compound; symmetry; system; theory; computed energy gap [eV]; expt.
SiS2; P63/mmc; -; rev-vdW-DF2; 0.00; -
NiPtO3; R-3; -; sX-LDA; 3.64; -
Ag2WBr6; R-3; +1.5% biaxial strain in (0001), no Poisson relaxation; rev-vdW-DF2; 0.00; -
Ce2PdGe; P2_1/m; -; r2SCAN meta-GGA; 0.00; -
SrCa3S4; Cmmm; -; DD-PBE0; 3.74; -
cubic lanthanum gallate; -; -; DFT-LDA; 3.35; LaGaO3 (Pnma): band gap = 4.4 eV
Mg3MoN4; Pmn2_1; -; DFT-LDA; 3.08; -
Rb2LiCdF6; Fm-3m; ε_biax = +0.5% in the (001) plane; DFT (PBEsol); 0.00; -